Calculated properties

At the r2SCAN level, the Cr-Fe compound Cr₄Fe [I4/m] shows a calculated bandgap of 0.00 eV. Experimentally, unstrained La2Ni3 (Cmce) has a volume of 19.68 Å³/atom (diffraction). According to MACE-MPA-0 (machine-learned potential), the La-Ni compound La₂Ni₃ [Cmce] (+2% uniaxial deformation along [001]) has a V/N of 19.5 A^3/atom. At the PBEsol level, the Cr-Rh-Ni-Zn compound CrRh₄NiZn₂ [P4/mmm] shows a density of states within about 0.2 eV of the Fermi energy of 1.252 states/eV per atom. At the r2SCAN level, the gallium fluoride Ga₂F₃ [C2/m] (remark: doubtful) shows a hole conductivity effective mass (directional harmonic mean) of 1.730 m_0. According to PBEsol, the iron gallium nitride Fe₆Ga₂N [P4/mmm] has a V/N of 10.7 A^3/atom. According to SevenNet-0 (machine-learned potential), the magnesium zinc cadmium oxide Mg₂ZnCdO₄ [P-1] has a V/N of 10.8 A^3/atom. At the SevenNet-l3i5 (machine-learned potential) level, Ba2LaTaO6 [R-3] (-0.5% biaxial strain in the (11-20) plane) shows a V/N of 16.5 A^3/atom. At the MS2 level, the vanadium indium nitride V₃InN [Pm-3m] (remark: doubtful: it includes the strain energy of another functional's geometry) shows a ΔE_f of -0.49 eV atom⁻¹. At the LDA level, Hf2MoPt [P4/mmm] shows a V/N of 17.2 A^3/atom. At the r2SCAN level, the W-Ru-Cu compound WRuCu [I4mm] (using the NbRuCu cell parameters) shows an elastic stiffness c33 of 338.2 GPa, an elastic stiffness c44 of 101.2 GPa and a largest on-site spin moment of 0.477 μB. According to DD-RSH-CAM, MgSSeSn [P6₃mc] has a calculated lowest direct bandgap of 2.526 eV and a median optical transition energy of 5.266 eV. According to LDA, the tantalum nickel germanide TaNiGe [P-62m] has a ΔE_f of -0.43 eV atom⁻¹. At the optB88-vdW level, Ag₃OPSe₃ [Cm] shows a calculated bandgap of 0.00 eV. At the rVV10 level, Hg2SnSiP4 [C2] shows a V/N of 24.3 A^3/atom. According to PET-OMAD-S (machine-learned potential), the palladium silver selenide PdAg₂Se [Cmcm] ((001) biaxial strain, ε = -1.5%) has a total energy per atom referenced to zero strain of 3.122 meV per atom and an average in-plane stress (tensile positive) of -1.903 GPa. At the vdW-DF2 level, the Cr-Pd-Pt compound Cr₂Pd₃Pt₅ [Pm] (ferromagnetic (001) planes stacked antiferromagnetically) (remark: doubtful: it includes the strain energy of another functional's geometry) shows a total energy with respect to the ferromagnetically initialized calculation of -99.09 meV per Cr atom. At the HISS level, the Co-Zn compound Co₃Zn₄ [R-3m] shows a spin polarization near E_F of -22.37 % and a largest on-site spin moment of 2.011 μB. At the HSE06 level, NiPtGe2 [P21/m] (on the lattice of CoNiGe2) shows a calculated bandgap of 0.00 eV. According to r2SCAN, the Hf-Rh compound Hf₃Rh [Cmcm] (using the Ti₃Rh cell parameters) has a compression modulus of 284 GPa. At the PBEsol level, CuPSe₂Y₂ [I-4m2] shows a V/N of 27.2 A^3/atom. According to MACE-MPA-0 (machine-learned potential), VScO3 [P63/mmc] has a V/N of 12.0 A^3/atom. According to r2SCAN, the lead hafnium oxide Pb₂HfO₄ [I4/mmm] has a ΔE_f of -2.29 eV atom⁻¹. At the HSE06 level, rubidium lithium molybdate (RbLiMoO₄) [P31c] ((0001) biaxial strain, ε = -0.5%) shows a lattice strain Δd/d_0 of the (0001) planes of 0.269 %. At the r2SCAN level, the barium nickel oxide Ba₃NiO₄ [R-3c] shows a ΔE_f of -2.42 eV atom⁻¹. According to rev-vdW-DF2, HRhS₂ [Pmn2₁] ((010) biaxial strain, ε = -0.8%) has a calculated lowest direct bandgap of 0.468 eV. At the SevenNet-0 (machine-learned potential) level, GeO₈SiZr₂ [Pmma] shows a ΔE_f of -2.62 eV atom⁻¹. According to r2SCAN, Sr2CrTaO6 [Fm-3m] (spins alternating (111) planes) has a largest on-site spin moment of 2.755 μB and a total energy with respect to the ferromagnetically initialized calculation of -24.53 meV per Cr atom. According to MEAM (force field), L12 FePd₃ (-2.4% strain along the [110] axis, no transverse cell relaxation) has a total energy per atom referenced to zero strain of 7.108 meV per atom and a tension-positive uniaxial stress of -7.002 GPa. According to PBEsol, the Mg-Co-Cu-Zn compound MgCoCuZn [Pmmm] (using the MgRhCuZn cell parameters) has a magnetization M of 0.00 μ_B/atom. According to PBEsol, ordered Sn₀.₂Si₀.₈ [I-4m2] has a V/N of 22.5 A^3/atom. According to PBEsol, the Fe-Co-Pd compound FeCoPd₆ [P4/mmm] (P = 7.5 GPa) has a density of states within about 0.2 eV of the Fermi energy of 1.280 states/eV per atom, a spin polarization near E_F of -60.35 % and a largest on-site spin moment of 3.226 μB. When unstrained AlMo3 (A15, Pm-3n) is measured, a = 4.95 Å. When unstrained AlMo3 (Pm-3n) is measured, the density is 8.2 g/cm³. According to r2SCAN, Cr3Si-type AlMo₃ (-2% uniaxial deformation along [111]) has a unit cell dimension a of 4.938 angstrom, a mass density of 8.687 g/cm³, a mean nearest-neighbour distance of 2.538 angstrom, a shortest Al nearest-neighbour distance of 2.744 angstrom, a maximum first-shell bond length around aluminum of 2.777 angstrom and a mean transverse strain ε_trans of 0.617 %.